Compound  Symmetry  experiment  Functional  Band gap Eg including spin-orbit coupling (r2SCAN) [eV]
monoclinic K3RhF6  C2/m, #12  -  r²SCAN with spin–orbit coupling  2.71
LaMoN3  C2/c  -  r²SCAN with spin–orbit coupling  2.41
Ca2GaAlO5  Ima2  -  r²SCAN with spin–orbit coupling  3.44
monoclinic C18H10Cl2N2O4  P21/c, #14  -  r²SCAN with spin–orbit coupling  1.23
LiBiZnO4  Imma  -  r²SCAN with spin–orbit coupling  0.84
rhombohedral Li2Hf(OH)6  R-3, #148  -  r²SCAN with spin–orbit coupling  6.13
trigonal ordered Hg0.5Cd0.5S  P3m1, #156  -  r²SCAN with spin–orbit coupling  0.57
AgSbOS  P21  -  r²SCAN with spin–orbit coupling  0.79
orthorhombic Ba2Sn3Sb6  Pnma, #62  -  r²SCAN with spin–orbit coupling  0.13
rhombohedral ordered Mg0.5Zn0.5O  R-3m, #166  Mg0.5Zn0.5O (alloy, P63mc): band gap = 4.5 eV (film)  r²SCAN with spin–orbit coupling  3.38
triclinic C12H32Se2Si4  P-1, #2  -  r²SCAN with spin–orbit coupling  3.76
SnH2F4  Cc  -  r²SCAN with spin–orbit coupling  4.87
triclinic Y4Zr3O12  P-1, #2  -  r²SCAN with spin–orbit coupling  4.76
tetragonal Zr2OsPtSb2  I-42d, #122  -  r²SCAN with spin–orbit coupling  1.38
Sc(NH3)2Cl3  P-1  -  r²SCAN with spin–orbit coupling  4.37
monoclinic BaIn2O4  P21/c, #14  band gap = 2.8 eV (monoclinic, powder, diffuse reflectance)  r²SCAN with spin–orbit coupling  1.86
trigonal AgV3O8  P-3m1, #164  -  r²SCAN with spin–orbit coupling  0.96
LuVO4  P4/nbm  LuVO4 (I41/amd): band gap = 3.79 eV (normal-incidence reflectance maximum)  r²SCAN with spin–orbit coupling  2.46
triclinic C6H6B2O4F2  P-1, #2  -  r²SCAN with spin–orbit coupling  3.07
cubic (NH4)2PtCl6  Fm-3m, #225  -  r²SCAN with spin–orbit coupling  1.80
orthorhombic Rb2Cd5As4  Cmcm, #63  -  r²SCAN with spin–orbit coupling  0.15
rhombohedral As2SeS2  R-3m, #166  As2SeS2 (amorphous): optical gap = 1.79 eV (298 K, glass; edge at 15% transmission, 0.178 cm thick (absorption about 8 cm-1), optical transmission)  r²SCAN with spin–orbit coupling  0.84
tetragonal CaMgMo2O8  I-4m2, #119  -  r²SCAN with spin–orbit coupling  4.14
monoclinic YGeF7  P21/c, #14  -  r²SCAN with spin–orbit coupling  7.23